First-principles data

Q: What does r2SCAN give for Br substituting for Te in Cu2HgSiSe2Te2 (C2) (1 in 8)?
A: The cell parameter a is 12.53 angstrom, the b-axis lattice constant is 6.051 angstrom, the lattice parameter c is 6.066 angstrom, the average distance from the dopant site to its 4 nearest neighbors is 3.015 angstrom and the relative change in volume per atom is 1.461 %.

Q: What does AM05 give for nickel at the hafnium position (Ni_{Hf}) (4-fold site) in Hf3Si2 (P4/mbm) (1 of 18 replaced)?
A: The near-Fermi-level density of states (DOS, window half-width ≈ 0.4 eV) is 0.658 states/eV per atom.

Task: estimate the r2SCAN result for Mn2GaLiO6 (R3).
Answer: formation energy -2.05 eV atom⁻¹

Q: What does r2SCAN give for the La6PSb5 (010) surface (C2/m) (6.8 Å thick film)?
A: The mean NN distance is 3.124 angstrom, the height difference between the highest and lowest nuclei in the film is 4.710 angstrom and the smallest interatomic separation is 2.984 angstrom.

Task: estimate the r2SCAN result for a neutral Tl-on-Co antisite in TlCoCl3 (P63/mmc) (30-atom cell).
Answer: average outward displacement of the defect's nearest neighbors 0.147 angstrom and maximum change in position of a host atom 0.240 angstrom

Task: estimate the LDA result for Bi substituting for Sb in Ga4GeSb2Te (I-42m) (1 in 10) (remark: doubtful: it includes the strain energy of another functional's geometry).
Answer: energy of substitution 0.42 eV

Q: What does LDA give for the Zn6S5Se (100) surface (C2) (11.5 Å thick film) (remark: doubtful: it includes the strain energy of another functional's geometry)?
A: The specific surface energy is 0.63 J m⁻².

Task: estimate the r2SCAN+D3(BJ) result for the MoV3 (001) surface (Cmcm) (8.6 Å thick film).
Answer: WF 4.81 eV

Q: What does DD-r2SCANH give for antimony at the bismuth position (Sb_{Bi}) in tetradymite (Bi2Te2S) (R-3m) (1 of 14 replaced)?
A: The theoretical widest DOS gap near the Fermi level E_F is 0.785 eV and the theoretical energy gap between occupied and unoccupied states is 0.785 eV.
As measured, undoped Bi2Te2S (R-3m) has a band gap of 0.22 eV (polycrystal, from the Seebeck coefficient against temperature).

Q: What does PBEsol give for GaMgPd4Y6 (I4/mmm)?
A: The formation energy is -0.69 eV atom⁻¹.

Task: estimate the r2SCAN+rVV10 result for Se substituting for P in CaRuFeP2 (I-4m2) (1 in 10).
Answer: near-Fermi-level density of states (DOS, window half-width ≈ 0.4 eV) 0.396 states/eV per atom

Task: estimate the HSE06 result for a neutral fluorine vacancy defect (v_{F}) (3-fold site) in ZnSr2BaF8 (P2/m) (36-atom host supercell, chemical potentials taken from the elemental phases) (remark: doubtful: it includes the strain energy of another functional's geometry).
Answer: formation energy E_f 5.58 eV

Q: What does r2SCAN+SOC give for the (110) surface of ScPtPdIn (F-43m) (4.6 Å film) (remark: doubtful: it includes the strain energy of another functional's geometry)?
A: The specific surface energy is 1.21 J m⁻².

Task: estimate the r2SCAN result for sodium at the hafnium position (Na_{Hf}) in hexagonal hafnium diboride (1 of 8 replaced).
Answer: energy of substitution 4.44 eV

Task: estimate the HSE06 result for Bi2Si2O7 (C2/m).
Answer: theoretical widest DOS gap near the Fermi level E_F 3.486 eV and theoretical energy gap between occupied and unoccupied states 3.486 eV

Q: What does PET-OMat-S+D3(BJ) (machine-learned potential) give for Ga2TeSe (Pnma)?
A: The bulk modulus K is 29 GPa.